Calculated properties

compound; space group; case; functional; remark; result; lab value
alpha-GaF3; -; -; GGA-PBE; -; "ρ 4.204 g/cm3; nearest-neighbor distance averaged over all atoms 1.920 angstrom; unit cell dimension a 5.115 angstrom; unit-cell parameter c 13.26 angstrom; average distance from the Ga site to its 6 nearest neighbors 1.920 angstrom"; density = 4.47 g/cm³ (trigonal, heated in F2 at 630 C), a = 5, c = 12.97 Å (VF3 type)
antifluorite Na2S; -; +0.5% biaxial strain parallel to (001); GGA-PBE; -; "ρ 1.824 g/cm3; nearest-neighbor distance averaged over all atoms 2.847 angstrom; distance from sodium to the closest atom in its first coordination shell 2.847 angstrom; longest center-to-vertex distance in the Na coordination polyhedron 2.847 angstrom; lattice strain perpendicular to the (001) planes -0.288 %"; unstrained Na2S (C1, Fm-3m): density = 1.856 g/cm³
tetragonal Al10CoTi5; P4mm; -; r²SCAN; -; "ρ 3.877 g/cm3; nearest-neighbor distance averaged over all atoms 2.713 angstrom; unit cell dimension a 3.886 angstrom; unit-cell parameter c 16.11 angstrom; average distance from the Co site to its 12 nearest neighbors 2.693 angstrom"; -
In; C2/m; -; GGA-PBE; -; "ρ 6.914 g/cm3; nearest-neighbor distance averaged over all atoms 3.128 angstrom; unit cell dimension a 3.237 angstrom; lattice parameter b 5.701 angstrom; unit-cell parameter c 3.128 angstrom; angle between the a and c axes of the conventional cell 107.2 degrees"; In (face-centred tetragonal, I4/mmm): density = 7.31 g/cm³ (293 K)
rhombohedral Fe2RuLaO6; R3; -; GGA-PBE; doubtful; "ρ 6.314 g/cm3; nearest-neighbor distance averaged over all atoms 2.000 angstrom; unit cell dimension a 5.348 angstrom; unit-cell parameter c 14.26 angstrom; average distance from the La site to its 6 nearest neighbors 2.488 angstrom"; -
rhombohedral In3Y2N5; R-3m; -; GGA-PBEsol; -; "ρ 7.456 g/cm3; nearest-neighbor distance averaged over all atoms 2.361 angstrom; unit cell dimension a 3.382 angstrom; unit-cell parameter c 39.95 angstrom; average distance from the In site to its 6 nearest neighbors 2.359 angstrom"; -
tetragonal BiAlO4; P-42_1m; -; GGA-PBEsol; -; "ρ 7.265 g/cm3; nearest-neighbor distance averaged over all atoms 1.953 angstrom; unit cell dimension a 4.827 angstrom; unit-cell parameter c 5.885 angstrom; average distance from the Bi site to its 6 nearest neighbors 2.094 angstrom"; -
rhombohedral AlBiO3; R3c; -; GGA-PBEsol; -; "ρ 8.573 g/cm3; nearest-neighbor distance averaged over all atoms 1.974 angstrom; unit cell dimension a 5.363 angstrom; unit-cell parameter c 13.25 angstrom; average distance from the Al site to its 6 nearest neighbors 1.923 angstrom"; density = 8.201 g/cm³ (perovskite, from unit-cell volume), a = 5.375, c = 13.391 Å (powder)
trigonal Te; P3_121; -; rVV10; -; "ρ 5.962 g/cm3; nearest-neighbor distance averaged over all atoms 2.929 angstrom; unit cell dimension a 4.520 angstrom; unit-cell parameter c 6.025 angstrom; shortest Te nearest-neighbor distance 2.929 angstrom"; density = 6.24 g/cm³ (hexagonal (trigonal symmetry), 298 K), a = 4.457, c = 5.927 Å (trigonal (A8))
tetragonal NbTaS5; I4mm; -; GGA-PBEsol; -; "ρ 3.066 g/cm3; nearest-neighbor distance averaged over all atoms 2.311 angstrom; unit cell dimension a 6.435 angstrom; unit-cell parameter c 11.36 angstrom; average distance from the S site to its 2 nearest neighbors 2.330 angstrom"; -
orthorhombic CuLiO2; Cmcm; -; GGA-PBEsol; -; "ρ 4.078 g/cm3; nearest-neighbor distance averaged over all atoms 1.875 angstrom; unit cell dimension a 3.190 angstrom; lattice parameter b 10.04 angstrom; unit-cell parameter c 5.215 angstrom; shortest Cu nearest-neighbor distance 1.812 angstrom"; -
cubic InNiCuAg; F-43m; -; GGA-PBE; -; "ρ 9.265 g/cm3; nearest-neighbor distance averaged over all atoms 2.718 angstrom; unit cell dimension a 6.277 angstrom; average distance from the In site to its 8 nearest neighbors 2.718 angstrom"; -
Hg4As2S; P4/mmm; -; GGA-PBE; -; "ρ 9.100 g/cm3; nearest-neighbor distance averaged over all atoms 2.817 angstrom; unit cell dimension a 5.647 angstrom; unit-cell parameter c 5.632 angstrom; mean first-shell distance at the Hg site 2.821 angstrom"; -
cubic perovskite MgAgF3; Pm-3m; -; GGA-PBE; -; "ρ 4.958 g/cm3; nearest-neighbor distance averaged over all atoms 2.158 angstrom; unit cell dimension a 3.986 angstrom; average distance from the Ag site to its 12 nearest neighbors 2.819 angstrom"; a = 3.918 Å (cubic perovskite)
tetragonal NbInO4; P-4m2; -; GGA-PBEsol; -; "ρ 6.742 g/cm3; nearest-neighbor distance averaged over all atoms 2.019 angstrom; unit cell dimension a 3.504 angstrom; unit-cell parameter c 5.449 angstrom; average distance from the In site to its 4 nearest neighbors 2.087 angstrom"; -
tetragonal TiO2; P4_2/nmc; at 6 GPa; r²SCAN; -; "ρ 4.662 g/cm3; nearest-neighbor distance averaged over all atoms 1.882 angstrom; shortest Ti nearest-neighbor distance 1.882 angstrom"; TiO2 (rutile, P42/mnm) at ambient pressure: density = 4.25 g/cm³
tetragonal HgZr2N2; P4mm; -; GGA-PBE; -; "ρ 6.869 g/cm3; nearest-neighbor distance averaged over all atoms 2.214 angstrom; unit cell dimension a 4.272 angstrom; unit-cell parameter c 5.446 angstrom; average distance from the Zr site to its 4 nearest neighbors 2.192 angstrom"; -
hexagonal AuGeN; P6_3mc; -; GGA-PBE; -; "ρ 9.682 g/cm3; nearest-neighbor distance averaged over all atoms 2.232 angstrom; unit cell dimension a 3.008 angstrom; average distance from the Au site to its 13 nearest neighbors 3.116 angstrom"; -
monoclinic Au3AgS2; C2/m; -; GGA-PBE; -; "ρ 9.155 g/cm3; nearest-neighbor distance averaged over all atoms 2.381 angstrom; unit cell dimension a 16.91 angstrom; lattice parameter b 4.481 angstrom; unit-cell parameter c 7.811 angstrom; angle between the a and c axes of the conventional cell 110.8 degrees"; -
monoclinic GePSe3; P2_1/c; -; GGA-PBE; -; "ρ 4.307 g/cm3; nearest-neighbor distance averaged over all atoms 2.302 angstrom; unit cell dimension a 6.789 angstrom; lattice parameter b 7.752 angstrom; unit-cell parameter c 12.00 angstrom; angle between the a and c axes of the conventional cell 123.7 degrees"; GePSe3 (amorphous): density = 3.9 g/cm³ (glass)
AuCrTe2; P-3m1; -; GGA-PBE; -; "ρ 8.772 g/cm3; nearest-neighbor distance averaged over all atoms 2.848 angstrom; unit cell dimension a 4.321 angstrom; unit-cell parameter c 5.902 angstrom; average distance from the Te site to its 6 nearest neighbors 2.902 angstrom"; -
cubic PbVCs2Cl6; Fm-3m; -; GGA-PBEsol; -; "ρ 4.209 g/cm3; nearest-neighbor distance averaged over all atoms 2.736 angstrom; unit cell dimension a 10.52 angstrom; mean first-shell distance at the Cl site 2.442 angstrom"; -
Cu3Au-type Pt3Ti; -; -2.4% biaxial strain parallel to (001); r²SCAN; -; "ρ 17.81 g/cm3; nearest-neighbor distance averaged over all atoms 2.708 angstrom; distance from titanium to the closest atom in its first coordination shell 2.708 angstrom; longest center-to-vertex distance in the Ti coordination polyhedron 2.778 angstrom; lattice strain perpendicular to the (001) planes 2.524 %"; -
trigonal Hf5S2Se8; P-3m1; P-3m1 chemical order, 10% hetero-pairs; PBE+D3(BJ); -; "ρ 7.426 g/cm3; nearest-neighbor distance averaged over all atoms 2.632 angstrom; unit cell dimension a 3.694 angstrom; unit-cell parameter c 30.06 angstrom"; -
tetragonal K3HI2; P4/mmm; -; PBE+D3(BJ); -; "ρ 2.475 g/cm3; nearest-neighbor distance averaged over all atoms 3.089 angstrom; unit cell dimension a 4.754 angstrom; unit-cell parameter c 11.04 angstrom; mean first-shell distance at the K site 3.227 angstrom"; -
ScCuOS; Pmm2; -; GGA-PBE; -; "ρ 4.329 g/cm3; nearest-neighbor distance averaged over all atoms 2.118 angstrom; unit cell dimension a 3.742 angstrom; lattice parameter b 4.066 angstrom; unit-cell parameter c 3.947 angstrom; average distance from the S site to its 2 nearest neighbors 2.288 angstrom"; -
cubic Li4Ag3InS4; P-43m; -; GGA-PBE; -; "ρ 4.168 g/cm3; nearest-neighbor distance averaged over all atoms 2.621 angstrom; unit cell dimension a 6.187 angstrom; average distance from the In site to its 4 nearest neighbors 2.862 angstrom"; -
orthorhombic AgHf2; Cmcm; -; GGA-PBE; -; "ρ 12.54 g/cm3; nearest-neighbor distance averaged over all atoms 3.017 angstrom; unit cell dimension a 4.233 angstrom; lattice parameter b 13.49 angstrom; unit-cell parameter c 4.312 angstrom"; -
monoclinic SiC; Cm; -; r²SCAN; -; "ρ 3.127 g/cm3; nearest-neighbor distance averaged over all atoms 1.806 angstrom; unit cell dimension a 16.47 angstrom; lattice parameter b 3.019 angstrom; unit-cell parameter c 4.435 angstrom; angle between the a and c axes of the conventional cell 105.1 degrees"; SiC (6H, P63mc): density = 3.21 g/cm³ (calculated from cell, X-ray)
fcc Cu; -; -; GGA-PBEsol; -; "ρ 9.206 g/cm3; nearest-neighbor distance averaged over all atoms 2.531 angstrom; unit cell dimension a 3.579 angstrom; average distance from the Cu site to its 12 nearest neighbors 2.531 angstrom"; density = 8960 kg/m³ (at STP), a = 3.61 Å (cubic)
cubic PbSbO3; Fm-3m; -; GGA-PBEsol; -; "ρ 8.580 g/cm3; nearest-neighbor distance averaged over all atoms 2.212 angstrom; unit cell dimension a 8.357 angstrom; average distance from the Sb site to its 6 nearest neighbors 2.089 angstrom"; -
SiCl3; C2/m; -; r²SCAN+D3(BJ); -; "ρ 1.975 g/cm3; nearest-neighbor distance averaged over all atoms 2.030 angstrom; unit cell dimension a 6.193 angstrom; lattice parameter b 10.71 angstrom; unit-cell parameter c 7.185 angstrom; angle between the a and c axes of the conventional cell 108.5 degrees"; -